IrPtO₂ in R3̄m by r²SCAN -> electrical resistivity due to phonon scattering at room temperature in the direction of highest conductivity, calculated with r²SCAN 7.04 μΩ-cm, resistivity ratio of the least conductive to the most conductive direction at the r2SCAN level 97.35, r2SCAN electron-phonon resistivity at 77 K in the Ziman approximation 2.34 μΩ-cm, r2SCAN phonon-limited TCR at room temperature 0.342 % per K, Drude relaxation time at room temperature 29.2 fs, r2SCAN plasma frequency 4.00 eV
Rh₃Mg₂Dy in P4/mmm by r²SCAN -> electrical resistivity due to phonon scattering at room temperature in the direction of highest conductivity, calculated with r²SCAN 4.61 μΩ-cm, resistivity ratio of the least conductive to the most conductive direction at the r2SCAN level 1.25, phonon-limited electrical resistivity at 77 K from the Ziman formula 0.95 μΩ-cm, r2SCAN phonon-limited TCR at room temperature 0.355 % per K, τ_Drude (300 K, r2SCAN) 28.3 fs, r2SCAN plasma frequency 5.70 eV
Ti5C4H in I4/m by r²SCAN -> electrical resistivity due to phonon scattering at room temperature in the direction of highest conductivity, calculated with r²SCAN 25.37 μΩ-cm, resistivity ratio of the least conductive to the most conductive direction at the r2SCAN level 1.45, r2SCAN electron-phonon resistivity at 77 K in the Ziman approximation 1.45 μΩ-cm, r2SCAN phonon-limited TCR at room temperature 0.508 % per K, τ_Drude (300 K, r2SCAN) 13.3 fs, r2SCAN plasma frequency 3.60 eV
Zn₄PtNi₃ in Pmmm by r²SCAN -> electrical resistivity due to phonon scattering at room temperature in the direction of highest conductivity, calculated with r²SCAN 2.88 μΩ-cm, resistivity ratio of the least conductive to the most conductive direction at the r2SCAN level 2.05, r2SCAN electron-phonon resistivity at 77 K in the Ziman approximation 0.73 μΩ-cm, r2SCAN phonon-limited TCR at room temperature 0.357 % per K, Drude relaxation time at room temperature 29.1 fs, r2SCAN plasma frequency 6.22 eV
HfMgLiB₆ in P6̄m2 by r²SCAN -> electrical resistivity due to phonon scattering at room temperature in the direction of highest conductivity, calculated with r²SCAN 8.47 μΩ-cm, resistivity ratio of the least conductive to the most conductive direction at the r2SCAN level 3.24, r2SCAN electron-phonon resistivity at 77 K in the Ziman approximation 0.75 μΩ-cm, temperature coefficient of the phonon-limited resistivity at room temperature 0.566 % per K, τ_Drude (300 K, r2SCAN) 19.6 fs, r2SCAN plasma frequency 3.99 eV
ScHfInN in P-6m2 by r²SCAN -> electrical resistivity due to phonon scattering at room temperature in the direction of highest conductivity, calculated with r²SCAN 9.45 μΩ-cm, resistivity ratio of the least conductive to the most conductive direction at the r2SCAN level 13.84, r2SCAN electron-phonon resistivity at 77 K in the Ziman approximation 1.80 μΩ-cm, r2SCAN phonon-limited TCR at room temperature 0.399 % per K, τ_Drude (300 K, r2SCAN) 22.4 fs, r2SCAN plasma frequency 3.99 eV
VTi₃B₄CO in R3m by r²SCAN -> electrical resistivity due to phonon scattering at room temperature in the direction of highest conductivity, calculated with r²SCAN 22.90 μΩ-cm, resistivity ratio of the least conductive to the most conductive direction at the r2SCAN level 7.10, phonon-limited electrical resistivity at 77 K from the Ziman formula 1.49 μΩ-cm, r2SCAN phonon-limited TCR at room temperature 0.471 % per K, τ_Drude (300 K, r2SCAN) 15.6 fs, r2SCAN plasma frequency 3.13 eV
MgBi₂Y₆NaTe₆ in P3m1 by r²SCAN -> electrical resistivity due to phonon scattering at room temperature in the direction of highest conductivity, calculated with r²SCAN 46.96 μΩ-cm, resistivity ratio of the least conductive to the most conductive direction at the r2SCAN level 158.38, r2SCAN electron-phonon resistivity at 77 K in the Ziman approximation 13.98 μΩ-cm, r2SCAN phonon-limited TCR at room temperature 0.346 % per K, τ_Drude (300 K, r2SCAN) 8.5 fs, r2SCAN plasma frequency 2.86 eV
Ti₆B₂C₃O₂ in R3̄m by r²SCAN -> electrical resistivity due to phonon scattering at room temperature in the direction of highest conductivity, calculated with r²SCAN 14.24 μΩ-cm, resistivity ratio of the least conductive to the most conductive direction at the r2SCAN level 4.40, phonon-limited electrical resistivity at 77 K from the Ziman formula 0.95 μΩ-cm, r2SCAN phonon-limited TCR at room temperature 0.465 % per K, τ_Drude (300 K, r2SCAN) 14.0 fs, r2SCAN plasma frequency 4.27 eV
Ag₂Hf₄ScB₈ in P3m1 by r²SCAN -> electrical resistivity due to phonon scattering at room temperature in the direction of highest conductivity, calculated with r²SCAN 21.46 μΩ-cm, resistivity ratio of the least conductive to the most conductive direction at the r2SCAN level 1.85, r2SCAN electron-phonon resistivity at 77 K in the Ziman approximation 3.48 μΩ-cm, r2SCAN phonon-limited TCR at room temperature 0.416 % per K, Drude relaxation time at room temperature 19.6 fs, r2SCAN plasma frequency 3.14 eV
AlHoB₄ in P6/mmm by r²SCAN -> electrical resistivity due to phonon scattering at room temperature in the direction of highest conductivity, calculated with r²SCAN 9.10 μΩ-cm
Ni₂LiP₂ in I4/mmm by r²SCAN -> electrical resistivity due to phonon scattering at room temperature in the direction of highest conductivity, calculated with r²SCAN 18.59 μΩ-cm, resistivity ratio of the least conductive to the most conductive direction at the r2SCAN level 1.20, r2SCAN electron-phonon resistivity at 77 K in the Ziman approximation 2.74 μΩ-cm, temperature coefficient of the phonon-limited resistivity at room temperature 0.385 % per K, τ_Drude (300 K, r2SCAN) 11.4 fs, r2SCAN plasma frequency 4.52 eV
Zn₅Ba in P6/mmm by r²SCAN -> electrical resistivity due to phonon scattering at room temperature in the direction of highest conductivity, calculated with r²SCAN 19.86 μΩ-cm, resistivity ratio of the least conductive to the most conductive direction at the r2SCAN level 1.71, r2SCAN electron-phonon resistivity at 77 K in the Ziman approximation 5.70 μΩ-cm, r2SCAN phonon-limited TCR at room temperature 0.344 % per K, τ_Drude (300 K, r2SCAN) 6.0 fs, r2SCAN plasma frequency 5.44 eV
Ti4B2C2O in P-3m1 by r²SCAN -> electrical resistivity due to phonon scattering at room temperature in the direction of highest conductivity, calculated with r²SCAN 10.79 μΩ-cm, resistivity ratio of the least conductive to the most conductive direction at the r2SCAN level 3.86, phonon-limited electrical resistivity at 77 K from the Ziman formula 0.54 μΩ-cm, r2SCAN phonon-limited TCR at room temperature 0.504 % per K, τ_Drude (300 K, r2SCAN) 23.7 fs, r2SCAN plasma frequency 3.79 eV
PdAcGe₃ in I4mm by r²SCAN -> electrical resistivity due to phonon scattering at room temperature in the direction of highest conductivity, calculated with r²SCAN 12.07 μΩ-cm, resistivity ratio of the least conductive to the most conductive direction at the r2SCAN level 3.36, r2SCAN electron-phonon resistivity at 77 K in the Ziman approximation 2.82 μΩ-cm, r2SCAN phonon-limited TCR at room temperature 0.353 % per K, τ_Drude (300 K, r2SCAN) 12.4 fs, r2SCAN plasma frequency 5.00 eV
Zn₂CuNi₂Lu in Cmmm by r²SCAN -> electrical resistivity due to phonon scattering at room temperature in the direction of highest conductivity, calculated with r²SCAN 6.88 μΩ-cm, resistivity ratio of the least conductive to the most conductive direction at the r2SCAN level 1.96, r2SCAN electron-phonon resistivity at 77 K in the Ziman approximation 1.71 μΩ-cm, r2SCAN phonon-limited TCR at room temperature 0.356 % per K, τ_Drude (300 K, r2SCAN) 15.3 fs, r2SCAN plasma frequency 5.66 eV
Mg2AgB2 in R-3m by r²SCAN -> electrical resistivity due to phonon scattering at room temperature in the direction of highest conductivity, calculated with r²SCAN 7.84 μΩ-cm, resistivity ratio of the least conductive to the most conductive direction at the r2SCAN level 1.20, r2SCAN electron-phonon resistivity at 77 K in the Ziman approximation 1.01 μΩ-cm, temperature coefficient of the phonon-limited resistivity at room temperature 0.462 % per K, τ_Drude (300 K, r2SCAN) 13.1 fs, r2SCAN plasma frequency 6.70 eV
LiAu4 in I4/m by r²SCAN -> electrical resistivity due to phonon scattering at room temperature in the direction of highest conductivity, calculated with r²SCAN 6.50 μΩ-cm, resistivity ratio of the least conductive to the most conductive direction at the r2SCAN level 1.04, r2SCAN electron-phonon resistivity at 77 K in the Ziman approximation 1.38 μΩ-cm, r2SCAN phonon-limited TCR at room temperature 0.347 % per K, τ_Drude (300 K, r2SCAN) 15.2 fs, r2SCAN plasma frequency 6.98 eV
LiC₆ in Cmmm by r²SCAN -> electrical resistivity due to phonon scattering at room temperature in the direction of highest conductivity, calculated with r²SCAN 3.95 μΩ-cm
Al₂NiSc in Cmcm by r²SCAN -> electrical resistivity due to phonon scattering at room temperature in the direction of highest conductivity, calculated with r²SCAN 11.48 μΩ-cm, resistivity ratio of the least conductive to the most conductive direction at the r2SCAN level 2.12, r2SCAN electron-phonon resistivity at 77 K in the Ziman approximation 1.83 μΩ-cm, r2SCAN phonon-limited TCR at room temperature 0.389 % per K, τ_Drude (300 K, r2SCAN) 17.3 fs, r2SCAN plasma frequency 4.07 eV
Li6Pd5As in C2/m by r²SCAN -> electrical resistivity due to phonon scattering at room temperature in the direction of highest conductivity, calculated with r²SCAN 7.49 μΩ-cm, resistivity ratio of the least conductive to the most conductive direction at the r2SCAN level 13.58, r2SCAN electron-phonon resistivity at 77 K in the Ziman approximation 2.33 μΩ-cm, r2SCAN phonon-limited TCR at room temperature 0.366 % per K, τ_Drude (300 K, r2SCAN) 25.8 fs, r2SCAN plasma frequency 3.74 eV
ordered Ba₀.₅Ca₀.₅Ag₅ in P6/mmm by r²SCAN -> electrical resistivity due to phonon scattering at room temperature in the direction of highest conductivity, calculated with r²SCAN 8.05 μΩ-cm, resistivity ratio of the least conductive to the most conductive direction at the r2SCAN level 2.63, r2SCAN electron-phonon resistivity at 77 K in the Ziman approximation 3.02 μΩ-cm, r2SCAN phonon-limited TCR at room temperature 0.341 % per K, τ_Drude (300 K, r2SCAN) 12.8 fs, r2SCAN plasma frequency 5.27 eV
Mo₂TiC₂ in R3̄m by r²SCAN -> electrical resistivity due to phonon scattering at room temperature in the direction of highest conductivity, calculated with r²SCAN 22.40 μΩ-cm, resistivity ratio of the least conductive to the most conductive direction at the r2SCAN level 1.19, r2SCAN electron-phonon resistivity at 77 K in the Ziman approximation 2.60 μΩ-cm, r2SCAN phonon-limited TCR at room temperature 0.423 % per K, τ_Drude (300 K, r2SCAN) 5.6 fs, r2SCAN plasma frequency 6.08 eV
Ta₃Ti in R3m by r²SCAN -> electrical resistivity due to phonon scattering at room temperature in the direction of highest conductivity, calculated with r²SCAN 51.18 μΩ-cm, resistivity ratio of the least conductive to the most conductive direction at the r2SCAN level 1.65, r2SCAN electron-phonon resistivity at 77 K in the Ziman approximation 12.72 μΩ-cm, r2SCAN phonon-limited TCR at room temperature 0.352 % per K, τ_Drude (300 K, r2SCAN) 3.9 fs, r2SCAN plasma frequency 4.23 eV
TiMg₂N₂ in P3̄m1 by r²SCAN -> electrical resistivity due to phonon scattering at room temperature in the direction of highest conductivity, calculated with r²SCAN 11.88 μΩ-cm, resistivity ratio of the least conductive to the most conductive direction at the r2SCAN level 10.38, r2SCAN electron-phonon resistivity at 77 K in the Ziman approximation 1.09 μΩ-cm, r2SCAN phonon-limited TCR at room temperature 0.471 % per K, τ_Drude (300 K, r2SCAN) 16.6 fs, r2SCAN plasma frequency 4.16 eV
TaNi2TeSe in Pnma by r²SCAN -> electrical resistivity due to phonon scattering at room temperature in the direction of highest conductivity, calculated with r²SCAN 44.16 μΩ-cm
fluorite-type nickel disilicide by r²SCAN -> electrical resistivity due to phonon scattering at room temperature in the direction of highest conductivity, calculated with r²SCAN 11.69 μΩ-cm, resistivity ratio of the least conductive to the most conductive direction at the r2SCAN level 1.00, r2SCAN electron-phonon resistivity at 77 K in the Ziman approximation 1.43 μΩ-cm, r2SCAN phonon-limited TCR at room temperature 0.391 % per K, τ_Drude (300 K, r2SCAN) 14.6 fs, r2SCAN plasma frequency 5.36 eV [observed: plasma energy = 4.6 eV (Drude fit to optical constants)]
TbCuGeH2 in P63/mmc by r²SCAN -> electrical resistivity due to phonon scattering at room temperature in the direction of highest conductivity, calculated with r²SCAN 15.52 μΩ-cm, resistivity ratio of the least conductive to the most conductive direction at the r2SCAN level 1.03, r2SCAN electron-phonon resistivity at 77 K in the Ziman approximation 2.20 μΩ-cm, r2SCAN phonon-limited TCR at room temperature 0.494 % per K, τ_Drude (300 K, r2SCAN) 45.4 fs, r2SCAN plasma frequency 2.62 eV
Be₂Ni₃Si₂ in R3̄m by r²SCAN -> electrical resistivity due to phonon scattering at room temperature in the direction of highest conductivity, calculated with r²SCAN 6.93 μΩ-cm, resistivity ratio of the least conductive to the most conductive direction at the r2SCAN level 1.08, r2SCAN electron-phonon resistivity at 77 K in the Ziman approximation 0.59 μΩ-cm, temperature coefficient of the phonon-limited resistivity at room temperature 0.430 % per K, τ_Drude (300 K, r2SCAN) 21.5 fs, r2SCAN plasma frequency 5.59 eV
NbTi₇N₈ in Fm3̄m by r²SCAN -> electrical resistivity due to phonon scattering at room temperature in the direction of highest conductivity, calculated with r²SCAN 27.23 μΩ-cm, resistivity ratio of the least conductive to the most conductive direction at the r2SCAN level 1.00, r2SCAN electron-phonon resistivity at 77 K in the Ziman approximation 2.79 μΩ-cm, r2SCAN phonon-limited TCR at room temperature 0.409 % per K, τ_Drude (300 K, r2SCAN) 3.7 fs, r2SCAN plasma frequency 6.99 eV
RhCoSi₄ in I4₁/amd by r²SCAN -> electrical resistivity due to phonon scattering at room temperature in the direction of highest conductivity, calculated with r²SCAN 19.64 μΩ-cm, resistivity ratio of the least conductive to the most conductive direction at the r2SCAN level 1.33, r2SCAN electron-phonon resistivity at 77 K in the Ziman approximation 3.31 μΩ-cm, r2SCAN phonon-limited TCR at room temperature 0.384 % per K, τ_Drude (300 K, r2SCAN) 7.9 fs, r2SCAN plasma frequency 5.12 eV
gamma-Nb₄N₃ in I4/mmm by r²SCAN -> electrical resistivity due to phonon scattering at room temperature in the direction of highest conductivity, calculated with r²SCAN 33.17 μΩ-cm, resistivity ratio of the least conductive to the most conductive direction at the r2SCAN level 1.29, r2SCAN electron-phonon resistivity at 77 K in the Ziman approximation 5.20 μΩ-cm, r2SCAN phonon-limited TCR at room temperature 0.383 % per K, τ_Drude (300 K, r2SCAN) 4.5 fs, r2SCAN plasma frequency 5.51 eV